Crystal & Symmetry & Case & Theory & Remark & Calculated band gap [eV] & experimental value \\
\hline
tetragonal ZrIn2Al(100) slab & I4/mmm & 4.1 Å film & HISS & - & 0.00 & - \\
orthorhombic V5MnRu6 & Cmmm & - & HSE06 & not the ground state & 0.00 & - \\
Pt6Cu5Sb & - & (001) film, about 12 Å thick (on the ordered crystal's own axes), with Ag for the outermost Cu & r2SCAN & - & 0.00 & - \\
PbO2 & Pnma & (001) surface, 8.5 Å film & r2SCAN & doubtful: the cells may differ in a second way, such as a distortion that only some of them made, so their differences needn't come from the stated change & 0.63 & bulk PbO2 (β, P42/mnm): optical gap 1.7 eV \\
tetragonal TiTa2NbC4(110) slab & P4/mmm & 8.8 Å film & r2SCAN & - & 0.00 & - \\
tetragonal Sr2CoWO6(100) slab & - & 5.5 Å film & HISS & not the ground state & 4.85 & - \\
orthorhombic Ti5NbAl6 & Immm & - & HSEsol & - & 0.00 & - \\
orthorhombic UMoC2(100) slab & Pnma & 11.2 Å film & SCAN+rVV10 & - & 0.00 & - \\
InAlBP3 & P3m1 & (11-20) surface, 9.3 Å film & PBEsol & - & 0.52 & - \\
monoclinic SrOsO3(001) slab & C2/m & 16.4 Å film & MS-B86bl & doubtful: the gap is so narrow that the bands may be crossed or inverted & 0.08 & - \\
Pb3SnS4 & C2/m & (010) surface, 8.3 Å film & HSE06 & - & 1.76 & - \\
tetragonal Ni5AsTe2 & I4/mmm & 2D form, 2 layers & HSE06+D3(BJ) & - & 0.00 & - \\
orthorhombic La6Ni4N6SbP3 & Amm2 & - & PBEsol+DMFT & - & 0.00 & - \\
hexagonal Cs3AuO(10-10) slab & P6_3/mmc & 20.1 Å film & vdW-DF3-opt1 & - & 1.39 & - \\
monoclinic ordered Na0.5Li0.5Mg2InSe4 & Pm & - & B3PW91 & - & 2.38 & - \\
ScInAl2N4 & P3m1 & - & r2SCAN & - & 2.13 & - \\
hexagonal Zr3Ir2RhAl3(10-10) slab & P-62m & 12.2 Å film & HSE06 & - & 0.00 & - \\
rhombohedral AlSiTe & R-3m & 2D form, 2 layers & r²SCAN+SOC & - & 1.43 & - \\
trigonal ScHfN(11-20) slab & P3m1 & 8.0 Å film & r2SCAN & - & 0.00 & - \\
tetragonal Y2IrSi2(100) slab & P4/mbm & 12.9 Å film & HISS+SOC & - & 0.00 & - \\
tetragonal GaAl2N3(100) slab & I-4m2 & 7.8 Å film & PBEsol & - & 1.99 & GaAl2N3 (alloy, P63mc): band gap 4.87 eV (film, optical transmittance and reflectance) \\
triclinic NbOBr2 & P-1 & 2D form, 2 layers & HSE06+D3(BJ) & - & 1.81 & - \\
LiLuTe2 & R-3m & (11-20) surface, 14.7 Å film & HISS+SOC & - & 1.84 & - \\
monoclinic Cd3HgBeSTe4 & Pm & - & HSE06 & - & 1.07 & - \\